Computed values

trigonal Sn<sub>6</sub>SSe<sub>4</sub>Te (space group P3m1), constrained to the Ge<sub>6</sub>SSe<sub>4</sub>Te lattice / DFT-LDA / calculated bandgap 0.00 eV
tetragonal Ca<sub>3</sub>LaFe<sub>4</sub>C<sub>4</sub> (space group I4mm) / optB88-vdW / calculated bandgap 0.00 eV
hexagonal ScC<sub>2</sub> (space group P6/mmm), constrained to the ScB<sub>2</sub> lattice / HSE06 hybrid DFT / calculated bandgap 0.00 eV
rhombohedral PbB<sub>2</sub>GeO<sub>6</sub> (space group R-3) / HSE06 hybrid DFT / calculated bandgap 5.51 eV
monoclinic Cd<sub>3</sub>AlGa<sub>2</sub>Sb<sub>3</sub>Te<sub>3</sub> (space group Cm) / DFT-LDA (remark: doubtful: the gap is so narrow that the bands may be crossed or inverted) / calculated bandgap 0.07 eV
In2NP (space group P3m1), +0.75% biaxial strain in the (0001) plane / HSEsol / calculated bandgap 0.00 eV
1T-platinum ditelluride / HSE06 hybrid DFT / calculated bandgap 0.00 eV; vs experimental value: PtTe2 (1T monolayer, P-3m1): band gap = 0.51 eV (monolayer, film, scanning tunneling spectroscopy)
hexagonal Ti<sub>6</sub>HfSiC<sub>4</sub> (space group P-6m2), constrained to the Ti<sub>6</sub>AlSiC<sub>4</sub> lattice / HSE06 hybrid DFT / calculated bandgap 0.00 eV
trigonal SnGeSi<sub>4</sub> (space group P3m1), pressure: 4 GPa / HSE06 hybrid DFT / calculated bandgap 0.58 eV
monoclinic SrPb<sub>2</sub>O<sub>2</sub>I<sub>2</sub> (space group C2/m) / DFT-LDA / calculated bandgap 2.30 eV
monoclinic SrH<sub>2</sub>PbO<sub>2</sub>BrCl (space group Cm) / evGW0@r2SCAN / calculated bandgap 5.34 eV
monoclinic OsRuFe<sub>2</sub>P<sub>8</sub> (space group C2/m), uniaxial strain ε = +2% along [001] / GLLB-SC / calculated bandgap 0.76 eV